Measurements on unstrained Co2C (Pnnm) find a volume of 9.38 Å³/atom (diffraction). Calculations on dicobalt carbide [Pnnm, no. 58] (uniaxial strain ∥ [001]: -1.6%) with r2SCAN meta-GGA yield a volume of 8.9 Å³ per atom.
Calculations on ThCr2Si2-type NpCo₂Si₂ with HSE06 hybrid DFT yield a density of states within about 0.4 eV of the Fermi level of 0.344 states/eV per atom and a largest spin moment on one atom of 3.123 μB.
With r2SCAN meta-GGA, we obtain for CeAu6Si2 [P4/mmm] (remark: doubtful) a density of states within about 0.2 eV of the Fermi level of 1.040 states/eV per atom.
As measured, unstrained CsPbBr3 (orthorhombic, Pnma) has a density of 4.86 g/cm³. With HSE06 hybrid DFT, we obtain for cesium lead tribromide [Cmcm, no. 63] (uniaxial strain ∥ [100]: -1%) a lattice constant a of 4.488 Å, a lattice constant b of 15.43 Å, a lattice constant c of 11.48 Å, a density of 4.845 g/cm³, a mean distance to the nearest neighbour of 3.161 Å and a shortest distance from Pb to its first shell of neighbours of 3.018 Å.
With r2SCAN meta-GGA, we obtain for Hg₄SiGe₃ [R3m, no. 160] a volume of 26.4 Å³ per atom.
Experimentally, Ta2C (P-3m1) has a formation enthalpy of -47.2 kcal/mol (298 K). With SevenNet-l3i5 (machine-learned potential), we obtain for Ta2C [Pnma] an energy of formation of -0.60 eV per atom.
With HSE06+D3, we obtain for carbon dioxide [P4₂/mnm, no. 136] (under 8 GPa pressure) (remark: doubtful: two programs disagree under rev-vdW-DF2) a calculated smallest direct gap of 9.134 eV.
Calculations on InGa₂ [I4/mmm, no. 139] with DFT-LDA (remark: doubtful: the k-mesh, or the interpolation on it, may be too coarse) yield a density of states within about 0.2 eV of the Fermi level of 0.379 states/eV per atom and a mean Fermi velocity of 11.48 10⁵ m/s.
Calculations on Rb₂ReCl₆ [Fm3̄m, no. 225] with MACE-MPA-0 (machine-learned potential) yield an energy of formation of -1.44 eV per atom.
With SOGGA, we obtain for PbHgSeTe [P2/m, no. 10] an energy of formation of -0.21 eV per atom.
With SCAN, we obtain for TaNb₂Cu₂Al₇ [Cm, no. 8] (remark: doubtful: it includes the strain energy of another functional's geometry) an energy of formation of -0.27 eV per atom.
With WC, we obtain for CuGa2PSe2 [I-4m2] (remark: doubtful: the gap is so narrow that the bands may be crossed or inverted) a calculated band gap of 0.09 eV.